DFT results

trigonal Te (space group No. 152) | r²SCAN+D3(BJ)-ATM (remark: without LO-TO splitting) | maximum zone-center phonon frequency (no LO-TO splitting) 140 cm⁻¹; vs lab value: highest zone-centre phonon = 144 cm⁻¹ (crystalline tellurium (helical chains), Raman spectroscopy)
LaO₃Y (space group No. 11) | PBEsol (remark: without LO-TO splitting) | maximum zone-center phonon frequency (no LO-TO splitting) 543 cm⁻¹
cubic MoO₃, on the lattice of ReO3 | PET-OMAD-S (machine-learned potential) (remark: without LO-TO splitting) | maximum zone-center phonon frequency (no LO-TO splitting) 592 cm⁻¹; vs lab value: unstrained MoO3 (orthorhombic alpha, Pnma): highest zone-centre phonon = 994 cm⁻¹ (powder, micro-Raman)
AsGa, -2.4% biaxial strain in the (001) plane, other dimensions held | PBE (remark: without LO-TO splitting) | maximum zone-center phonon frequency (no LO-TO splitting) 269 cm⁻¹; vs lab value: unstrained AsGa (F-43m): highest zone-centre phonon = 268.2 cm⁻¹ (far-infrared ellipsometry)
Pd2Fe3 (space group R-3m) | EAM (force field) (remark: without LO-TO splitting) | maximum zone-center phonon frequency (no LO-TO splitting) 249 cm⁻¹
BaInPt (space group No. 187) | PBE (remark: without LO-TO splitting) | maximum zone-center phonon frequency (no LO-TO splitting) 150 cm⁻¹
ordered In₀.₅Ga₀.₅S (space group No. 160), -2% biaxial strain in the (0001) plane | PBE+D3(BJ) (remark: without LO-TO splitting) | maximum zone-center phonon frequency (no LO-TO splitting) 336 cm⁻¹
rocksalt SeSr (space group No. 225) | PBE+D3 (remark: without LO-TO splitting) | maximum zone-center phonon frequency (no LO-TO splitting) 134 cm⁻¹; vs lab value: zone-centre TO phonon = 141 cm⁻¹
LaH3 (space group Fm-3m), +1% uniaxial strain along [110], other dimensions held | PBE (remark: without LO-TO splitting) | maximum zone-center phonon frequency (no LO-TO splitting) 939 cm⁻¹
C₂CrMo (space group No. 166) | SevenNet-l3i5 (machine-learned potential) (remark: without LO-TO splitting) | maximum zone-center phonon frequency (no LO-TO splitting) 648 cm⁻¹
GaTe, sheet, +2.4% biaxial strain in its plane | PBEsol (remark: without LO-TO splitting) | maximum zone-center phonon frequency (no LO-TO splitting) 276 cm⁻¹
CoCuP (space group No. 189) | SevenNet-l3i5 (machine-learned potential) (remark: doubtful: it relaxed to a cell whose proportions differ from the given one's by over 8%; without LO-TO splitting) | maximum zone-center phonon frequency (no LO-TO splitting) 405 cm⁻¹
F₁₀FeGa₂Mn (space group No. 12) | MACE-MPA-0 (machine-learned potential) (remark: without LO-TO splitting) | maximum zone-center phonon frequency (no LO-TO splitting) 597 cm⁻¹
Al₂CFe₆ (space group No. 123) | MACE-MPA-0 (machine-learned potential) (remark: without LO-TO splitting) | maximum zone-center phonon frequency (no LO-TO splitting) 599 cm⁻¹
α-Sn | PBEsol (remark: without LO-TO splitting) | maximum zone-center phonon frequency (no LO-TO splitting) 183 cm⁻¹; vs lab value: Sn (diamond cubic (alpha-Sn), Fd-3m): highest zone-centre phonon = 198 cm⁻¹ (film, 300 K, Raman spectroscopy)
Al₂InN₄Sc (space group No. 82) | PET-OMAD-S (machine-learned potential) (remark: without LO-TO splitting) | maximum zone-center phonon frequency (no LO-TO splitting) 665 cm⁻¹
LiIn2Ge2 (space group I41/amd) | PET-OMAD-S (machine-learned potential) (remark: without LO-TO splitting) | maximum zone-center phonon frequency (no LO-TO splitting) 307 cm⁻¹
NiRuSn₈ (space group No. 120) | SevenNet-0 (machine-learned potential) (remark: without LO-TO splitting) | maximum zone-center phonon frequency (no LO-TO splitting) 158 cm⁻¹
ordered Ge₀.₃₇₅Si₀.₆₂₅ (space group No. 25) | Tersoff (force field) (remark: without LO-TO splitting) | maximum zone-center phonon frequency (no LO-TO splitting) 519 cm⁻¹
CdO (space group P42/mnm) | PBEsol (remark: without LO-TO splitting) | maximum zone-center phonon frequency (no LO-TO splitting) 489 cm⁻¹; vs lab value: CdO (rocksalt, Fm-3m): highest zone-centre phonon = 262 cm⁻¹ (infrared measurements)
Pd₃PtSi₄ (space group No. 146) | MACE-MPA-0 (machine-learned potential) (remark: without LO-TO splitting) | maximum zone-center phonon frequency (no LO-TO splitting) 257 cm⁻¹
Ag11CuSn4 (space group Pm) | SevenNet-0 (machine-learned potential) (remark: without LO-TO splitting) | maximum zone-center phonon frequency (no LO-TO splitting) 140 cm⁻¹
rutile O₂Ti, +1.2% biaxial strain in the (100) plane | PBEsol (remark: without LO-TO splitting) | maximum zone-center phonon frequency (no LO-TO splitting) 785 cm⁻¹; vs lab value: unstrained O2Ti (rutile, P42/mnm): highest zone-centre phonon = 826 cm⁻¹ (single crystal, B2g mode)
I₂NbO (space group No. 5) | r²SCAN+rVV10 (remark: doubtful: the cell may not be fully relaxed; without LO-TO splitting) | maximum zone-center phonon frequency (no LO-TO splitting) 447 cm⁻¹; vs lab value: highest zone-centre phonon = 612 cm⁻¹ (Raman)